C3H10Br3NSn (P21): theory against experiment

Volume
- measured: 14.41 Å³/atom (diffraction)
- calculated, r2SCAN+rVV10: 13.47 Å³/atom